First-principles data

According to DFT-r2SCAN, orthorhombic TiNiGe [Pnma] has an energy of formation of -0.70 eV per atom. According to r2SCAN+U, o-LiMnO2 has an energy of formation of -2.17 eV per atom. Experiment gives it a formation enthalpy of -839.4 kJ/mol (powder, 300 K). At the r2SCAN+rVV10 level, cubic CdZn3Se4 [P-43m] shows an energy of formation of -0.79 eV per atom. According to DFT-r2SCAN, Zr3Ti2Ga3 [P63/mcm] has an energy of formation of -0.59 eV per atom. At the DFT-r2SCAN level, beta-SrCN2 shows an energy of formation of -0.98 eV per atom. In experiments on SrCN2 (phase not stated), the formation enthalpy is -72.5 kcal/mol (298 K). According to DFT-r2SCAN, orthorhombic Cs2CoO3 [Cmce] has an energy of formation of -1.48 eV per atom. According to r2SCAN+U, trigonal Mg2VO3 [P-3m1] has an energy of formation of -2.74 eV per atom. At the DFT-HSE06 level, monoclinic MoMn2P12 [C2/c] shows an energy of formation of -0.24 eV per atom. According to DFT-r2SCAN, Ti2Pd2Cu [Cmcm] has an energy of formation of -0.45 eV per atom. According to r2SCAN+U, monoclinic Ba2Ti3O8 [C2/c] has an energy of formation of -3.33 eV per atom. At the r2SCAN+rVV10 level, α-SnO [P4/nmm] shows an energy of formation of -1.43 eV per atom. As measured, SnO (P4/nmm) has a formation enthalpy of -286 kJ/mol (tetragonal). According to DFT-HSE06, HP-Bi2O3 has an energy of formation of -1.06 eV per atom. When Bi2O3 (P21/c) is measured, the formation enthalpy is -570.7 kJ/mol (298 K). At the DFT-r2SCAN level, tetragonal YPt2Zn4 [P42/mnm] shows an energy of formation of -0.72 eV per atom. At the DFT-r2SCAN level, Nb2Pd3 [I4/mmm] shows an energy of formation of -0.32 eV per atom. At the DFT-r2SCAN level, SrCu2O2 [I41/amd] shows an energy of formation of -1.52 eV per atom. At the DFT-r2SCAN level, In2BiAs [I-42d] shows an energy of formation of -0.22 eV per atom. At the DFT-r2SCAN level, hexagonal La3Ni2In3 [P-62m] shows an energy of formation of -0.48 eV per atom. At the r2SCAN+U level, triclinic Cu2Mg(PO4)2 [P1] shows an energy of formation of -2.16 eV per atom. At the DFT-r2SCAN level, tetragonal SrNi2GeAs [I4mm] shows an energy of formation of -0.64 eV per atom. According to DFT-r2SCAN, orthorhombic Ca2Ta2O7 [Cmcm] has an energy of formation of -3.29 eV per atom. According to DFT-r2SCAN, cubic La12Ni6Ga [Im-3] has an energy of formation of -0.27 eV per atom. According to DFT-r2SCAN, tetragonal LaZnSbO [P4/nmm] has an energy of formation of -1.95 eV per atom. According to DFT-r2SCAN, cubic BaSrYSbO6 [F-43m] has an energy of formation of -2.92 eV per atom. At the DFT-r2SCAN level, orthorhombic Y5AsSe4 [Immm] shows an energy of formation of -2.00 eV per atom.